Simulation summary

## PdIn (space group Pm3̄m)
rVV10 results
density of states N(E) averaged over approximately EF ± 0.2 eV: 0.404 states/eV per atom
Fermi-surface average of vF: 9.044 10⁵ m/s
direction-averaged Drude plasma frequency: 7.237 eV
intraband plasma frequency ωp (E ∥ ab): 7.236 eV
Drude plasma energy ħω_p along the c axis: 7.238 eV
⟨ρλ⟩ (orientational average): 9.202 10⁻¹⁶ Ω m²

## InAlNSb (space group P3m1)
PET-OMAD-S (machine-learned potential) results
lowest zone-centre optic mode frequency (negative when imaginary): 54.55 cm^-1

## Ga₂AlN₃ (space group P3m1)
GGA-PBE results
computed Eg: 2.34 eV
experiment: Ga2AlN3 (alloy, P63mc): band gap 4.09 eV (film, photoluminescence peak)

## MgHgS₂ (space group P4̄m2)
GGA-PBEsol results
mh* (harmonic average over directions): 0.343 m_0
Hill-averaged shear modulus GH: 16.69 GPa
polycrystalline Young's modulus (Hill): 45.73 GPa
second-order elastic constant C11: 90.11 GPa
second-order elastic constant C12: 38.85 GPa

## rock-salt ZnO (space group Fm-3m)
PBE0@PBE results
computed Eg: 3.41 eV
experiment: ZnO (phase not stated): band gap 3.2 eV (probably optical gap)

## rocksalt titanium monocarbide (space group Fm3̄m)
GGA-PBE results
density of states N(E) averaged over approximately EF ± 0.2 eV: 0.147 states/eV per atom
direction-averaged Drude plasma frequency: 3.594 eV
⟨ρλ⟩ (orientational average): 23.63 10⁻¹⁶ Ω m²

## ScP₂ (space group P6/mmm)
r²SCAN results
ρ0λ within the basal plane: 6.295 10⁻¹⁶ Ω m²
(ρλ)_c: 16.54 10⁻¹⁶ Ω m²

## NaCl-type sodium bromide
WC results
atomic volume: 26.3 Å³ per atom
experiment: volume 26.65 Å³/atom (305 K, diffraction)

## CdIn₂ (space group Fm3̄m)
r²SCAN results
K0: 41 GPa

## CaPb₃S₄ (space group Pm3̄m)
rev-vdW-DF2 results
mixing energy relative to CaS and PbS in the Fm3̄m structure: 23.75 meV atom⁻¹

## zincblende indium(III) phosphide (space group F4̄3m), under uniaxial strain of -2.4% in the [110] direction
GGA-PBE results
mh* (harmonic average over directions): 0.092 m_0
E_strain: 4.196 meV atom⁻¹
uniaxial stress σ (positive in tension): -2.106 GPa
experiment: unstrained InP (F-43m): hole mass 0.6 m_e (300 K)

## Sc₂AlN₃ (space group P3m1)
MACE-MPA-0 (machine-learned potential) results
atomic volume: 13.3 Å³ per atom

## B32 LiGa
r²SCAN results
atomic volume: 14.7 Å³ per atom
experiment: volume 14.54 Å³/atom (diffraction)

## barium metal (Ba) (space group Im3̄m), P = 6 GPa
GGA-PBEsol results
density of states N(E) averaged over approximately EF ± 0.2 eV: 1.122 states/eV per atom

## AlB2-type tantalum diboride
GGA-PBEsol results
remark: doubtful; without LO-TO splitting
ω_max(Γ): 824 cm^-1

## fluorite-type AuIn₂, (001) biaxial strain, ε∥ = +1.6%, ε⊥ = 0
GGA-PBEsol results
computed Eg: 0.00 eV
experiment: unstrained AuIn2 (Fm-3m): band gap 0 eV (a metal, no gap)

## antifluorite sodium telluride, under uniaxial strain of -1.6% in the [110] direction
GGA-PBEsol results
D_calc: 3.060 g/cm^3
average distance from each atom to its closest neighbor: 3.115 angstrom
shortest Te–X distance (X in the first shell): 3.115 angstrom
maximum distance from Te to its first-shell neighbors: 3.140 angstrom
mean ε_trans: 0.420 %
experiment: unstrained Na2Te (Fm-3m): density 2.9 g/cm³

## digallium triselenide (Ga₂Se₃) (space group R3̄c)
PET-OMAD-S (machine-learned potential) results
second-order elastic constant C44: 8.09 GPa
Voigt-Reuss-Hill Poisson ratio ν_VRH: 0.396
speed of sound (longitudinal, polycrystalline): 3.995 km s⁻¹
aggregate shear-wave velocity VS: 1.661 km s⁻¹
θD from elastic constants: 201.8 K

## B₂PSb (space group R3m), ε_biax = +2% in the (0001) plane
GW (G₀W₀@PBE) results
computed Eg: 1.01 eV

## hexagonal close-packed zirconium, under uniaxial strain of +2.4% in the [112̄0] direction
GGA-PBEsol results
mean ε_trans: -0.907 %

## TiMoC (space group I4̄m2)
PET-MAD-S 1.6 (machine-learned potential) results
second-order elastic constant C44: 87.22 GPa
Voigt-Reuss-Hill Poisson ratio ν_VRH: 0.273
speed of sound (longitudinal, polycrystalline): 7.032 km s⁻¹
aggregate shear-wave velocity VS: 3.931 km s⁻¹
θD from elastic constants: 556.0 K

## hcp Zn (space group P63/mmc)
WC results
density of states N(E) averaged over approximately EF ± 0.2 eV: 0.163 states/eV per atom
direction-averaged Drude plasma frequency: 9.360 eV
intraband plasma frequency ωp (E ∥ ab): 8.379 eV
Drude plasma energy ħω_p along the c axis: 11.06 eV
⟨ρλ⟩ (orientational average): 9.091 10⁻¹⁶ Ω m²
ρ0λ within the basal plane: 10.87 10⁻¹⁶ Ω m²
experiment: plasma energy 10 eV

## NbSiAs (space group P4/nmm), P = 4 GPa
GGA-PBEsol results
(ρλ)_c: 48.58 10⁻¹⁶ Ω m²

## CsCl-type CaPd (space group Pm-3m)
DFT-LDA results
remark: without LO-TO splitting
ω_max(Γ): 168 cm^-1